Computed values

Calculations on the (0 0 1) face of PtCu$_2$ (#139) (19.6 Å film) with DFT-PBEsol yield a vacuum work function of 4.51 eV.
Calculations on chalcopyrite AGS with DFT-PBEsol yield a formation enthalpy of -0.52 eV per atom. Experimentally, it has a formation enthalpy of -302.8 kJ/mol, or -0.7846 eV/atom (298 K, EMF).
Calculations on the (11$\bar{2}$0) face of ZrNbN$_2$ (#187) (6.1 Å film) with DFT-PBE yield an average nearest-neighbor distance ⟨d$_{NN}$⟩ of 2.101 Å, a z$_{max}$ − z$_{min}$ of the slab's atomic positions of 4.589 Å and a shortest interatomic contact of 2.007 Å.
Calculations on IrCu$_2$Al$_3$ (#65) with DFT-PBE yield a calculated band gap E$_g$ of 0.00 eV.
With rev-vdW-DF2, we obtain for a Bi dopant on a Te site (site 3 of 3) in ordered W$_{0.5}$Mo$_{0.5}$Se$_{0.5}$Te$_{1.5}$ (#156) (1 in 12) (remark: doubtful: the moment doesn't fit the electron count, so bands are partly filled on this k-mesh) a calculated widest gap in the density of states around E$_F$ of 0.316 eV and a calculated gap between the highest occupied and lowest unoccupied levels of 0.000 eV.
With DFT-r2SCAN, we obtain for the (001) surface of monoclinic NiP2 (C2/c) (7.3 Å film) an average nearest-neighbor distance ⟨d$_{NN}$⟩ of 2.175 Å, a z$_{max}$ − z$_{min}$ of the slab's atomic positions of 6.150 Å and a shortest interatomic contact of 2.149 Å.
With revPBE, we obtain for the (0001) face of alpha-quartz silicon dioxide (#154) (7.3 Å film) an E$_{vac}$ − E$_{CBM}$ of 4.57 eV. In the lab, SiO2 (phase not stated) shows an electron affinity of 0.9 eV.
With DFT-r2SCAN, we obtain for the (0001) face of ilmenite nickel titanium oxide (13.6 Å film) (remark: not the ground state) a maximum local spin moment of 1.609 μB.
With DFT-PBEsol, we obtain for the (1 0 0) face of rutile stannic oxide (7.2 Å film) an ionization potential of 8.00 eV. Experimentally, SnO2 (P42/mnm) has an ionisation energy of 8.6 eV.
Calculations on Pd$_5$Pt$_3$Se$_8$ (#1) with DFT (LDA) yield a calculated band gap E$_g$ of 0.00 eV.
Calculations on the (10$\bar{1}$0) face of zirconium mononitride (#194) (5.5 Å film) with DFT-PBE yield a vacuum work function of 3.84 eV. As measured, ZrN (Fm-3m) has a work function of 3.9 eV.
Calculations on an atomically thin sheet of Sc$_2$Ge$_2$S$_5$ (#164) (1 layer) with DFT (LDA) (remark: doubtful: it includes the strain energy of another functional's geometry) yield a formation enthalpy of -1.24 eV per atom.
Calculations on the (11$\bar{2}$0) face of ordered Hg$_{0.5}$Zn$_{0.5}$Se$_{0.5}$Te$_{0.5}$ (#156) (8.6 Å film) with DFT-PBE (remark: doubtful: it includes the strain energy of another functional's geometry) yield a surface formation energy of 0.12 J/m².
With DFT-PBEsol, we obtain for a neutral Ga interstitial in wurtzite GaN (P63mc) (36-atom cell, Ga-rich) a ΔE$_f$ of 8.31 eV.
Calculations on the (10-10) surface of wurtzite AlP (P63mc) (10.0 Å film) with PBE+D3(BJ) yield an E$_{vac}$ − E$_{CBM}$ of 3.76 eV.
Calculations on baddeleyite-type hafnium dioxide with DFT-r2SCAN yield an atomic volume of 11.4 Å³/atom. When it is measured, the volume is 11.53 Å³/atom (diffraction).
With DFT-r2SCAN, we obtain for the (11$\bar{2}$0) face of Ti$_4$Al$_2$CN (#164) (4.5 Å film) a D(E) averaged from about 0.2 eV below to about 0.2 eV above E$_F$ of 0.739 states/eV per atom.
With DFT-PBEsol, we obtain for SnPbSeS (#119) an atomic volume of 26.1 Å³/atom.
Calculations on neutral Sn on the Ge site (site 5 of 9) in SnGe$_9$Si$_2$ (#156) (36-atom cell) with SCAN yield a calculated gap between the highest occupied and lowest unoccupied levels of 0.000 eV.
With DFT-PBE, we obtain for a neutral vacant Si site in ordered Ge$_{0.5}$Si$_{0.5}$O$_2$ (#65) (24-atom cell) an average nearest-neighbor outward relaxation at the defect site of 0.134 Å and a largest host-atom relaxation distance of 0.203 Å.
With PET-OMat-S (machine-learned potential), we obtain for the (11$\bar{2}$0) face of ordered Ge$_{0.5}$Sn$_{0.5}$C (#160) (6.8 Å film) a surface formation energy of 0.72 J/m².
With PBE+D3(BJ), we obtain for monoclinic gallium(II) telluride an atomic volume of 29.6 Å³/atom. As measured, it has a volume of 29.94 Å³/atom (diffraction).
Calculations on the (0 1 0) face of NbTiGe$_2$ (#65) (7.2 Å film) with DFT-PBE yield a vacuum work function of 3.94 eV.
Calculations on a thin film exposing the (110) face of LiAg$_2$Cd (about 9 Å thick, with Zn for the outermost Cd) with DFT-PBEsol yield an average nearest-neighbor distance ⟨d$_{NN}$⟩ of 2.728 Å, an out-of-plane distance between the outermost atoms of 7.577 Å and a nearest-neighbor distance between a substituted site and the rest of the film of 2.684 Å.
With DFT-PBEsol, we obtain for the (110) surface of zinc-blende CuCl (F-43m) (9.4 Å film) an ionization potential of 5.25 eV.
Calculations on Se$_2$S (#5) with revPBE+D3(BJ) (remark: doubtful) yield an orientationally averaged effective hole mass (harmonic average) of 0.269 m_e.
Calculations on ordered Sr$_{0.5}$Ca$_{0.5}$ (#221) with DFT-r2SCAN (remark: doubtful) yield a D(E) averaged from about 0.4 eV below to about 0.4 eV above E$_F$ of 1.340 states/eV per atom.
Calculations on a neutral Mg vacancy in Na2MgSn (P63/mmc) (under +1.5% of biaxial strain in the (0001) plane, 32-atom cell) with DFT-PBEsol yield an average nearest-neighbor outward relaxation at the defect site of 0.106 Å and a largest host-atom relaxation distance of 0.235 Å.
With PET-OMAD-S+D3(BJ) (machine-learned potential), we obtain for the (11-20) surface of MgZnSe2 (R3m) (8.3 Å film) a surface formation energy of 0.65 J/m².
Calculations on KInTe$_2$ (#140) with DFT-r2SCAN yield an orientationally averaged effective hole mass (harmonic average) of 0.637 m_e.
With PET-OMat-S (machine-learned potential), we obtain for In$_2$GaAsSb$_2$ (#156) a C$_{44}$ of 19.42 GPa, a Hill-averaged Poisson ratio of 0.278, a hardness (Vickers, empirical estimate) of 3.238 GPa, a longitudinal acoustic velocity (polycrystalline average) of 3.615 km/s, a transverse elastic wave velocity in the polycrystal of 2.006 km/s and a Debye temperature derived from elastic moduli of 209.3 K.
With DFT-r2SCAN, we obtain for the (0 1 0) face of ordered W$_{0.75}$Mo$_{0.25}$Si$_2$ (#65) (7.9 Å film) (remark: doubtful) a D(E) averaged from about 0.2 eV below to about 0.2 eV above E$_F$ of 0.403 states/eV per atom.